{"formula": "Rb2Li2ThO4", "sg": "C2/m", "xc": "r2SCAN", "volume [Å³/atom]": 16.1}
{"formula": "Sc2AlSiGe", "sg": "Imm2", "xc": "optPBE-vdW", "volume [Å³/atom]": 18.3}
{"formula": "PbB2S4", "sg": "I422", "xc": "LDA", "volume [Å³/atom]": 18.0}
{"formula": "IrRh2Al4", "sg": "Cmmm", "xc": "PBEsol", "volume [Å³/atom]": 14.6}
{"formula": "MgAgP", "sg": "P4/nmm", "xc": "r²SCANh", "volume [Å³/atom]": 17.5}
{"formula": "TaPt2Al", "sg": "P4/mmm", "xc": "HISS", "volume [Å³/atom]": 15.0}
{"formula": "V4Co4Si3Ge", "sg": "P-43m", "xc": "r2SCAN", "volume [Å³/atom]": 13.1}
{"formula": "Sr2ZnO2Br2", "sg": "C2/m", "xc": "PBEsol", "volume [Å³/atom]": 21.3}
{"formula": "Ba2ZrS2Te2", "sg": "I4/mmm", "xc": "SevenNet-l3i5 (machine-learned potential)", "volume [Å³/atom]": 31.9}
{"formula": "Ru2Al3", "sg": "I4/mmm", "case": "-1% [100] uniaxial strain", "xc": "PBEsol", "volume [Å³/atom]": 13.4}
{"formula": "SnPb3STe3", "sg": "Pmm2", "xc": "optB88-vdW", "volume [Å³/atom]": 34.5}
{"formula": "RbBiCl3F", "sg": "Cm", "xc": "PBEsol", "remark": "doubtful", "volume [Å³/atom]": 29.5}
{"formula": "Ti2AgH2", "sg": "I4/mmm", "xc": "PBEsol", "volume [Å³/atom]": 10.7}
{"formula": "Ti3Pt2Ga", "sg": "P4/mmm", "xc": "SG4", "volume [Å³/atom]": 15.0}
{"formula": "InBr2Cl", "sg": "P1", "xc": "r²SCAN+rVV10", "volume [Å³/atom]": 29.5}
{"formula": "TaRu", "sg": "Cmmm", "xc": "HSE06", "volume [Å³/atom]": 15.6, "experiment": "TaRu (P4/mmm): volume = 15.37 Å³/atom (diffraction)"}
{"formula": "Hg4ZnS5", "sg": "I-4m2", "xc": "r²SCAN+D3(BJ)", "volume [Å³/atom]": 24.2}
{"formula": "CuAgHgGeSe3Te", "sg": "P1", "xc": "r2SCAN", "volume [Å³/atom]": 26.1}
{"formula": "LaY2F3At6", "sg": "Cm", "xc": "rVV10", "volume [Å³/atom]": 31.1}
{"formula": "AgInGa4S4Se4", "sg": "P-42m", "xc": "LDA", "volume [Å³/atom]": 22.9}
{"formula": "alpha-stannous sulfide", "case": "at a pressure of 1.5 GPa", "xc": "r2SCAN", "volume [Å³/atom]": 24.3, "experiment": "SnS (Pnma) at ambient pressure: volume = 24.31 Å³/atom (diffraction)"}
{"formula": "KTlPb2Cl6", "sg": "R3", "xc": "r²SCANh", "volume [Å³/atom]": 33.3}
{"formula": "In3AlP2Sb2", "sg": "P3m1", "xc": "PBEsol", "volume [Å³/atom]": 28.4}
{"formula": "ZrSnPt3Se10", "sg": "P3m1", "case": "at 6 GPa", "xc": "optB88-vdW", "volume [Å³/atom]": 21.3}
{"formula": "CuAgCl2", "sg": "P-4m2", "xc": "PBEsol", "volume [Å³/atom]": 21.6}
{"formula": "SrRu2O6", "sg": "P-31m", "xc": "HISS", "volume [Å³/atom]": 13.3}
{"formula": "C49 hafnium disilicide", "sg": "Cmcm", "xc": "HSE06", "volume [Å³/atom]": 16.2, "experiment": "volume = 16.23 Å³/atom (diffraction)"}
{"formula": "SrClBr", "sg": "P4/nmm", "xc": "BLYP", "volume [Å³/atom]": 33.9}
{"formula": "rhombohedral germanium(II) telluride", "case": "+0.5% [1-100] uniaxial strain", "xc": "r2SCAN", "volume [Å³/atom]": 28.0, "experiment": "unstrained GeTe (Fm-3m): volume = 27.27 Å³/atom (diffraction)"}
{"formula": "In3GaP2Sb2", "sg": "R3m", "case": "biaxial ε∥ = +3.6%, (0001) plane", "xc": "HSE06", "volume [Å³/atom]": 30.2}
{"formula": "InGaAs2", "sg": "R3m", "xc": "PBEsol", "volume [Å³/atom]": 25.4}
{"formula": "ThCdNAs", "sg": "R-3m", "case": "-0.75% [11-20] uniaxial strain", "xc": "HSE06", "volume [Å³/atom]": 20.8}